We ran WC on LaAu2Zn2 in I4/mmm and found that its DOS within ~0.2 eV of E_F is 0.594 states/eV per atom.
When CoMn5 in No. 47 is calculated with RPA@PBEsol (remark: doubtful: it includes the strain energy of another functional's geometry), the heat of formation is 0.14 eV atom⁻¹.
When AlNi2AgTe4 in No. 121 (lattice fixed to that of AgZn2AlTe4) is calculated with DFT (r2SCAN), the calculated band gap is 0.00 eV.
When ScBa2N4 in No. 139 is calculated with DFT (PBEsol), the heat of formation is -0.11 eV atom⁻¹.
We ran DFT (r2SCAN) on Cu2CdSnSeTe3 in Cm (-3% uniaxial strain along [100]) and found that its E_strained − E_unstrained is 4.963 meV atom⁻¹ and its tension-positive uniaxial stress is -1.814 GPa.
When TaVP2O10 in P4mm (at 2 GPa) is calculated with DFT (PBEsol), the strong optical absorption onset E_onset at 10 μm⁻¹ is 2.184 eV, the 589 nm reflectivity is 21.36 %, the n(589 nm) is 2.641, the extinction coefficient k at 589 nm is 0.421, the n(193 nm) is 1.512 and the extinction coefficient k at 193 nm is 1.108.
When Al12Pt3Co in No. 123 (under biaxial strain of -1.5% in the (001) plane) is calculated with DFT (r2SCAN), the DOS within ~0.4 eV of E_F is 0.381 states/eV per atom and the average of the two in-plane principal stresses (tension taken as positive) is -4.618 GPa.
When ZnLaPS in No. 166 is calculated with DFT (r2SCAN), the volume is 23.3 Å3/atom.
When InAgTe2 in No. 122 is calculated with hybrid DFT (HSE06), the volume is 34.2 Å3/atom. When it is measured, the volume is 33.02 Å³/atom (diffraction).
When CO2 in No. 167 (at 1 GPa) is calculated with RS-DDH, the calculated band gap is 11.54 eV.
When Zn4P6N12S in No. 217 (-1.5% uniaxial strain parallel to [111]) is calculated with PET-OMAD-S+D3(BJ) (machine-learned potential), the E_strained − E_unstrained is 1.986 meV atom⁻¹ and the tension-positive uniaxial stress is -3.556 GPa.
We ran r2SCAN+rVV10 on Cu3Ni12Co in No. 123 and found that its volume is 10.5 Å3/atom.